Ga6BN2As5 (Cm) was studied in PET-OMat-S (machine-learned potential), where its softest optical mode frequency at q = 0 (negative if unstable) equals 52.13 1/cm.
MgSc2Te4 (Ama2) was studied in HSE, where its theoretical smallest valence-to-conduction band gap at the same k-point equals 2.256 eV.
Within LDA, TaCr8 (I4/mmm) is found to have a D(E) averaged from about 0.2 eV below to about 0.2 eV above E_F of 0.663 states/eV per atom.
Au12In3Sn (P4/mmm) was studied in HSE, where its atomic volume equals 18.6 Å3/atom.
Cs2HgSe2 (C2/m) ((001) in-plane biaxial strain of +2.4%) was studied in GGA-PBEsol, where its lattice constant a equals 16.29 Å, its b lattice parameter equals 5.747 Å, its cell parameter along the c axis equals 4.642 Å, its density equals 4.774 g/cc, its average distance from each atom to its closest neighbor equals 2.942 Å and its d_min(Hg–first shell) equals 2.437 Å.
Within GGA-PBEsol, CoIr (P3m1) is found to have an orbital magnetic moment of the most magnetic element of 0.084 μB.
Within r²SCAN+SOC, In2GaSbAs4 (I-42m) (on the lattice of In2GaAlAs4) is found to have a D(E) averaged from about 0.2 eV below to about 0.2 eV above E_F of 0.236 states/eV per atom.
Within OFR2, Fe6Si (R-3m) (P = 2.5 GPa) is found to have a D(E) averaged from about 0.2 eV below to about 0.2 eV above E_F of 0.824 states/eV per atom, a spin polarization around the Fermi energy of 14.70 % and a largest local spin magnetic moment μ_spin of 2.283 μB.
Sc2In2N3F3 (C2) was studied in r²SCAN, where its median optical transition energy E_med equals 6.013 eV.
Within optB88-vdW, PtCo3Al4 (P4/mmm) is found to have a theoretical bandgap energy of 0.00 eV.
Within HSE, TiWAl10 (P312) ((0001) in-plane biaxial strain of +1%) is found to have a theoretical bandgap energy of 0.00 eV.
SiSn (Cm) (-1.5% biaxial strain in the (001) plane) was studied in LDA, where its energy difference ΔE with respect to the unstrained lattice equals 5.015 meV atom⁻¹ and its average of the two in-plane principal stresses (tension taken as positive) equals -1.966 GPa.
CrCo3S4 (P-43m) ((001) in-plane biaxial strain of +1%) was studied in optB88-vdW, where its energy difference ΔE with respect to the unstrained lattice equals 1.460 meV atom⁻¹ and its average of the two in-plane principal stresses (tension taken as positive) equals 1.380 GPa.
Within HSE, Ag2SnSiTe4 (P1) (+3% uniaxial strain parallel to [010]) is found to have a theoretical bandgap energy of 0.50 eV.
Within vdW-DF, SrHgAs (P-6m2) is found to have a D(E) averaged from about 0.2 eV below to about 0.2 eV above E_F of 0.735 states/eV per atom and a Fermi velocity averaged over the Fermi surface of 4.382 10⁵ m/s.
Within r²SCAN, Ge4SSe2Te (P2/m) (P = 3 GPa) is found to have a theoretical bandgap energy of 0.00 eV.
SrCaS2O8 (R-3) was studied in HSE, where its conduction-band effective mass equals 0.48 mₑ.
Within MS2, V2ZrTiSi4 (Pm) (remark: doubtful: it includes the strain energy of another functional's geometry) is found to have an enthalpy of formation of -0.47 eV/atom.
Within HSE, TiSn3S6Se2 (R-3m) (remark: doubtful: it includes the strain energy of another functional's geometry) is found to have an enthalpy of formation of -0.61 eV/atom.
Within DD-r²SCANH, SrPbZn2Cl8 (I-4) is found to have an onset of the high-absorption region (α ≥ 10/μm) of 6.751 eV, a R(589 nm) of 8.293 %, a refractive index n (λ = 589 nm) of 1.809, a k (589 nm) of 0.000, a refractive index n (λ = 193 nm) of 2.367 and a k (193 nm) of 0.000.
Within LDA, AgCu8 (C2/m) (remark: doubtful: it includes the strain energy of another functional's geometry) is found to have an enthalpy of formation of 0.07 eV/atom.
Within MACE-MPA-0 (machine-learned potential), Co12PdRu3 (P-6m2) is found to have a softest optical mode frequency at q = 0 (negative if unstable) of 101.1 1/cm.
When V2S3 (phase not stated) is measured, the density is 4.7 g/cm³ (288 to 298 K). V2S3 (R-3c) was studied in GGA-PBEsol, where its density equals 4.362 g/cc, its average distance from each atom to its closest neighbor equals 2.309 Å, its lattice constant a equals 5.594 Å, its cell parameter along the c axis equals 16.70 Å and its ⟨d_NN⟩ (V site, 6-fold coordination) equals 2.337 Å.
Cu2Ge3 (P63/mmc) was studied in HSE, where its atomic volume equals 16.5 Å3/atom.
Within HSE, Pb2ZnSSe2 (I4mm) is found to have a theoretical smallest valence-to-conduction band gap at the same k-point of 1.257 eV.
Within WC, W2Mo3N5 (P-6m2) is found to have a D(E) averaged from about 0.2 eV below to about 0.2 eV above E_F of 0.592 states/eV per atom.
YTi2S4I (P4/mmm) ((001) in-plane biaxial strain of -3%) was studied in GGA-PBEsol, where its atomic volume equals 23.6 Å3/atom.
Mg6TiS8 (Fm-3m) was studied in SevenNet-l3i5 (machine-learned potential), where its enthalpy of formation equals -1.38 eV/atom.
Experiment gives unstrained Si3N4 (Fd-3m) a band gap of 5.05 eV. Within PBE0@PBE, willemite-II Si3N4 (I-43d) (+1.5% biaxial strain in the (001) plane) is found to have a theoretical smallest valence-to-conduction band gap at the same k-point of 6.333 eV.
Measurements on Y2Zr2O7 (Fm-3m) find a formation enthalpy of -985.18 kcal/mol (298 K). Within MACE-MPA-0 (machine-learned potential), Y2Zr2O7 (C2/m) is found to have an enthalpy of formation of -3.56 eV/atom.
Within HISS, ZrSn5Ga2O2 (Amm2) is found to have an atomic volume of 20.5 Å3/atom.
YIrFeB2 (I-4m2) was studied in MACE-MPA-0 (machine-learned potential) (remark: without LO-TO splitting), where its highest optical phonon frequency at Γ equals 604 1/cm.